PBEsol run on NiAs-type AuSn finished: mean density of states in a window of roughly ±0.2 eV centred on EF = 0.321 states/eV per atom, average Fermi velocity = 11.41 10⁵ m/s, GH = 23.41 GPa, Hill-averaged Young's modulus = 64.66 GPa, C11 = 111.0 GPa, C12 = 82.99 GPa; vs lab value: Young's modulus = 87 GPa (nanoindentation)
BEEF-vdW run on Cd2AuZn3 (R-3m), +2% biaxial strain in the (0001) plane finished: mean density of states in a window of roughly ±0.2 eV centred on EF = 0.246 states/eV per atom
LDA run on Y₃Ni₂Ag₃ (P-62m), (0001) in-plane biaxial strain of +2% (remark: doubtful: the average over energy may be far from the value at the Fermi level itself, and can even change the other way) finished: mean density of states in a window of roughly ±0.2 eV centred on EF = 0.742 states/eV per atom
HSE06 run on ScRhGe (P-62m), under uniaxial strain of +0.8% in the [11-20] direction finished: mean density of states in a window of roughly ±0.2 eV centred on EF = 0.252 states/eV per atom, strain energy = 0.692 meV/atom, uniaxial tensile stress (negative in compression) = 1.701 GPa
PBEsol run on TiIrCuIn (F-43m), (111) in-plane biaxial strain of -0.8% finished: mean density of states in a window of roughly ±0.2 eV centred on EF = 0.847 states/eV per atom, average Fermi velocity = 2.853 10⁵ m/s, strain energy = 1.672 meV/atom, mean biaxial stress (tension positive) = -2.091 GPa
OFR2 run on Ta₅Mn₄Co (P4/mmm) finished: mean density of states in a window of roughly ±0.2 eV centred on EF = 0.315 states/eV per atom, spin polarization near the Fermi level = 30.54 %, maximum local spin moment = 1.397 μB
HSE06 run on Ag₃SiTe₄ (I-42m), lattice fixed to that of Cu₃SiTe₄ finished: mean density of states in a window of roughly ±0.2 eV centred on EF = 0.442 states/eV per atom
PBEsol+SOC run on BaLaFe2O5 (P4/mmm) (remark: doubtful: the k-mesh, or the interpolation on it, may be too coarse) finished: mean density of states in a window of roughly ±0.2 eV centred on EF = 0.406 states/eV per atom
mBEEF run on VTa₈ (I4/mmm), lattice fixed to that of VMo₈ finished: mean density of states in a window of roughly ±0.2 eV centred on EF = 1.190 states/eV per atom
HSE12 run on MgTiAg₄ (Cmmm), under uniaxial strain of +1.5% in the [100] direction finished: mean density of states in a window of roughly ±0.2 eV centred on EF = 0.298 states/eV per atom, strain energy = 2.034 meV/atom, uniaxial tensile stress (negative in compression) = 2.490 GPa
LDA run on Zr3W3Ir2 (Pmm2), on the lattice of Zr3Nb3Ir2 finished: mean density of states in a window of roughly ±0.2 eV centred on EF = 0.753 states/eV per atom
rev-vdW-DF2 run on Ge3SSe2Te3 (P3m1) finished: mean density of states in a window of roughly ±0.2 eV centred on EF = 0.699 states/eV per atom
r2SCAN run on titanium monoboride (Pnma), (010) in-plane biaxial strain of +2.4% finished: mean density of states in a window of roughly ±0.2 eV centred on EF = 0.486 states/eV per atom, strain energy = 19.20 meV/atom, mean biaxial stress (tension positive) = 11.44 GPa
MS0 run on MgYRh₂Ga₂ (P-3m1) finished: mean density of states in a window of roughly ±0.2 eV centred on EF = 0.317 states/eV per atom
SOGGA11 run on BaAu₂ (P6/mmm) finished: mean density of states in a window of roughly ±0.2 eV centred on EF = 0.356 states/eV per atom, GH = 15.39 GPa, Hill-averaged Young's modulus = 40.49 GPa, C11 = 74.75 GPa, C12 = 48.74 GPa, C13 = 20.93 GPa
HSE06 run on URhGa5 (P4/mmm), +0.8% uniaxial strain along [100] finished: mean density of states in a window of roughly ±0.2 eV centred on EF = 0.424 states/eV per atom, strain energy = 0.094 meV/atom, uniaxial tensile stress (negative in compression) = 1.089 GPa
r2SCAN+SOC run on Ti₄InN₂S (P-6m2), (11-20) in-plane biaxial strain of -2.4% finished: mean density of states in a window of roughly ±0.2 eV centred on EF = 0.503 states/eV per atom
LDA run on TiSnPtTe6 (Cm) finished: mean density of states in a window of roughly ±0.2 eV centred on EF = 0.393 states/eV per atom
LDA run on Hf₄CdC₂As (P-6m2) finished: mean density of states in a window of roughly ±0.2 eV centred on EF = 0.560 states/eV per atom
PBEsol run on Nb2CoNiSi4 (Pm) finished: mean density of states in a window of roughly ±0.2 eV centred on EF = 0.423 states/eV per atom
HISS run on carbon (I4/mmm) finished: mean density of states in a window of roughly ±0.2 eV centred on EF = 0.207 states/eV per atom, average Fermi velocity = 12.86 10⁵ m/s
PBEsol run on WPt6Ga (P4/mmm) finished: mean density of states in a window of roughly ±0.2 eV centred on EF = 0.690 states/eV per atom, GH = 91.79 GPa, Hill-averaged Young's modulus = 247.3 GPa, C11 = 373.1 GPa, C12 = 232.1 GPa, C13 = 214.2 GPa
PBEsol run on ordered BaIn₂.₅Al₁.₅ (P-4m2), (001) in-plane biaxial strain of -1.5% (remark: doubtful) finished: mean density of states in a window of roughly ±0.2 eV centred on EF = 0.259 states/eV per atom
LDA run on GeSe₃ (P2₁/m) finished: mean density of states in a window of roughly ±0.2 eV centred on EF = 0.170 states/eV per atom
LDA run on ordered HgGaS₁.₅Te₀.₅ (Pm) finished: mean density of states in a window of roughly ±0.2 eV centred on EF = 0.137 states/eV per atom
rev-vdW-DF2 run on Li₂RhGa (F-43m), (001) in-plane biaxial strain of -2.4% finished: mean density of states in a window of roughly ±0.2 eV centred on EF = 0.332 states/eV per atom, average Fermi velocity = 7.546 10⁵ m/s, mean biaxial stress (tension positive) = -1.878 GPa
vdW-DF run on SrFeHgGa₂ (P4/mmm) (remark: not the ground state; doubtful) finished: mean density of states in a window of roughly ±0.2 eV centred on EF = 0.426 states/eV per atom
rMS-RPBEl run on YZn4In (Cmmm) finished: mean density of states in a window of roughly ±0.2 eV centred on EF = 0.300 states/eV per atom
r2SCAN run on CoNiCu4Al4 (Cm) finished: mean density of states in a window of roughly ±0.2 eV centred on EF = 0.512 states/eV per atom
HSE06 run on Sc₄FeZn (P4/mmm) (remark: doubtful: the average over energy may be far from the value at the Fermi level itself, and can even change the other way) finished: mean density of states in a window of roughly ±0.2 eV centred on EF = 0.253 states/eV per atom
r2SCAN run on Ta4Ni (I4/m) finished: mean density of states in a window of roughly ±0.2 eV centred on EF = 1.045 states/eV per atom
HISS run on Ta₃W₃Mo₂ (Immm), under uniaxial strain of +2.4% in the [001] direction, other dimensions fixed finished: mean density of states in a window of roughly ±0.2 eV centred on EF = 0.480 states/eV per atom, strain energy = 12.59 meV/atom, uniaxial tensile stress (negative in compression) = 9.927 GPa